Simulation summary

crystal & space group & system & theory & remark & result & expt. \\
\hline
CuNi$_2$Al$_4$Co & P4mm, no. 99 & - & DFT-PBEsol & - & formation energy -0.55 eV per atom & - \\
InSc$_2$S & P6$_3$/mmc, no. 194 & - & PET-OMat-S (machine-learned potential) & - & lowest optical phonon at the zone centre (negative if imaginary) 53.51 cm⁻¹ & - \\
α2-trititanium aluminide & - & -1.2% (10$\bar{1}$0) biaxial strain & hybrid DFT (HSE06) & - & volume 16.2 Å³ per atom & unstrained Ti3Al (P63/mmc): volume 16.72 Å³/atom (300 K, diffraction) \\
Zn$_3$Ni$_6$V$_2$Ta & Cmmm, no. 65 & - & hybrid DFT (HSE06) & - & calculated band gap 0.00 eV & - \\
ReV$_2$S$_6$ & Cm, no. 8 & uniaxially strained by -1.5% along [010] & r2SCAN+D3(BJ) & - & volume 16.7 Å³ per atom & - \\
LiPdV$_2$ & P4/mmm, no. 123 & - & MS1 & doubtful & mean Fermi velocity 3.014 10⁵ m/s & - \\
Pt2Co5Ni3 & P3m1 & - & PET-OMat-S (machine-learned potential) & without LO-TO splitting & highest zone-center phonon frequency 287 cm⁻¹ & - \\
AlLa$_4$SiNO$_8$ & P2$_1$/c, no. 14 & - & MACE-MPA-0 (machine-learned potential) & without LO-TO splitting & highest zone-center phonon frequency 1018 cm⁻¹ & - \\